First-principles data

| crystal | space group | system | functional | calculated band gap [eV] | lab value |
|---|---|---|---|---|---|
| orthorhombic Cr2WTaP4 | Amm2, #38 | - | optB88-vdW | 0.0 | - |
| α-Si3N4 | P31c | - | HSE06@PBE | 6.1 | optical gap 5.6 eV (powder, diffuse reflectance edge) |
| tetragonal SrC2 | I4/mmm | - | GGA-PBEsol | 1.4 | - |
| orthorhombic ordered W0.5Mo0.5O3 | Imma, #74 | biaxially strained by +0.5% in the (100) plane | r2SCAN meta-GGA | 0.5 | - |
| monoclinic Bi2Sn2Ni3 | Cm, #8 | pressure: 9 GPa | GGA-PBE | 0.0 | - |
| orthorhombic Pb2Cu5Ag | Amm2, #38 | in the unit cell of AgCu5Sn2 | LAK | 0.0 | - |
| trigonal Zn2CdTe3 | P3m1, #156 | -2% [1-100] uniaxial strain | DFT-LDA | 0.8 | - |
| tetragonal Hf2SnSrO6 | P4/mmm, #123 | pressure: 4 GPa | HSE06@PBE | 4.2 | - |
| tetragonal perovskite TiPbO3 | - | biaxially strained by -2% in the (110) plane | GGA-PBE | 1.9 | - |
| In2SeS | P-3m1 | - | HSE06@PBE | 1.2 | - |
| HfTaSSe3 | P3m1 | - | HSE06 hybrid DFT | 0.0 | - |
| cubic AlNb6As | Pm-3, #200 | in the unit cell of Nb6AlSb | optB88-vdW | 0.0 | - |
| cubic Sc3BSn | Pm-3m, #221 | -1% [111] uniaxial strain | DFT-LDA | 0.0 | - |
| orthorhombic W3NbO8 | Cmmm, #65 | in the unit cell of NbV3O8 | GGA-PBEsol | 0.0 | - |
| monoclinic SnCoNa2O4 | C2/m, #12 | biaxially strained by -2% in the (001) plane | GGA-PBE | 0.3 | - |
| cubic Sn3ScSi4 | Pm-3m, #221 | biaxially strained by -0.75% in the (001) plane | GGA-PBEsol | 0.0 | - |